Simulation summary

## PtBe$_2$ in P4/nmm, No. 129
r²SCAN results
bulk modulus K: 162 GPa

## LiScTi$_2$O$_6$ in Pmc2$_1$, No. 26
r²SCAN results
bulk modulus K: 178 GPa

## CaReB$_4$ in Cmmm, No. 65
GGA-PBE results
bulk modulus K: 202 GPa

## BaCu3O4 in Cmmm
r2SCAN+rVV10 results
bulk modulus K: 92 GPa

## CsScO$_2$ in P6$_3$/mmc, No. 194
r²SCAN results
bulk modulus K: 103 GPa

## VWB$_2$ in Amm2, No. 38
GGA-PBE results
bulk modulus K: 310 GPa

## CsGeBr2F in Cm
r²SCAN results
bulk modulus K: 10 GPa

## EuLi4Sb2 in R-3m
r2SCAN+rVV10 results
bulk modulus K: 33 GPa

## Li$_2$EuBe$_2$Ge$_2$ in R$\bar{3}$m, No. 166
r2SCAN+rVV10 results
bulk modulus K: 44 GPa

## VNiB$_2$ in Pnma, No. 62
r²SCAN results
bulk modulus K: 259 GPa

## KNb(AsO4)2 in C2/c
r2SCAN+rVV10 results
bulk modulus K: 31 GPa

## LaZn2As2 in P-3m1
r²SCAN results
bulk modulus K: 74 GPa

## K$_{11}$Cd$_2$Sb$_5$ in P$\bar{1}$, No. 2
r2SCAN+rVV10 results
bulk modulus K: 16 GPa

## La$_2$CdBi$_4$ in P$\bar{4}$m2, No. 115, no spin
r²SCAN results
bulk modulus K: 49 GPa

## rutile tin dioxide
GGA-PBE results
bulk modulus K: 172 GPa
experiment: bulk modulus 203 GPa (polycrystal, 293 K, adiabatic)

## Cr$_3$GeN in Pmc2$_1$, No. 26
r²SCAN results
bulk modulus K: 117 GPa

## Rb$_3$Mn$_2$F$_7$ in I4/mmm, No. 139
r2SCAN+U results
bulk modulus K: 52 GPa

## Re$_4$Os$_5$Pd in Cm, No. 8, no spin
r²SCAN results
bulk modulus K: 388 GPa

## YFe4Si4 in P4/nmm, no spin
r²SCAN results
bulk modulus K: 189 GPa

## TlSnSbO$_6$ in P4$_2$nm, No. 102
r2SCAN+rVV10 results
bulk modulus K: 190 GPa

## AuScF$_6$ in P$\bar{1}$, No. 2
r2SCAN+rVV10 results
bulk modulus K: 25 GPa

## double perovskite NaBa$_2$ReO$_6$
r²SCAN results
bulk modulus K: 94 GPa

## FeAl$_3$O$_6$ in R$\bar{3}$c, No. 167
r2SCAN+U results
bulk modulus K: 245 GPa

## Cs$_2$LiVF$_6$ in I4/mmm, No. 139
r2SCAN+rVV10 results
bulk modulus K: 40 GPa

## Hf$_4$ZnC$_2$N in R$\bar{3}$m, No. 166
r²SCAN results
bulk modulus K: 178 GPa

## MgSi$_4$B$_2$ in Cmcm, No. 63
GGA-PBE results
bulk modulus K: 109 GPa

## EuCuSn in P6$_3$/mmc, No. 194
r2SCAN+rVV10 results
bulk modulus K: 50 GPa

## LuScCo6B4 in P6/mmm
r²SCAN results
bulk modulus K: 226 GPa

## CrB-type tantalum monoboride
GGA-PBE results
bulk modulus K: 287 GPa
experiment: bulk modulus 302 GPa (compression measurement)

## Pd$_2$Sb in Pnma, No. 62
r²SCAN results
bulk modulus K: 131 GPa

## W$_3$O$_8$ in Cmmm, No. 65
r²SCAN results
bulk modulus K: 293 GPa

## Si2ON2 in Cmc21
GGA-PBE results
bulk modulus K: 131 GPa